Calculated properties

Y₄Pt₂O (#11) by r2SCAN -> V/N 23.4 Å3/atom
La₄GeSb₂Te (#10) by r2SCAN+rVV10 -> V/N 33.5 Å3/atom
Ba₅ZnIn₂ (#55) by r2SCAN -> V/N 41.7 Å3/atom
YAu4Al8Si (I4/mmm) by r2SCAN -> V/N 18.3 Å3/atom
TlCeP₂S₆ (#14) by r2SCAN -> V/N 24.6 Å3/atom
Ca(SCN)₂·4H₂O (#154) by r2SCAN+rVV10 -> V/N 11.7 Å3/atom; vs expt.: volume = 12.19 Å³/atom (293 K, diffraction)
NdCoSb2 (P4/nmm) by r2SCAN -> V/N 23.7 Å3/atom
Hf₆Al₂N (#225) by r2SCAN -> V/N 18.5 Å3/atom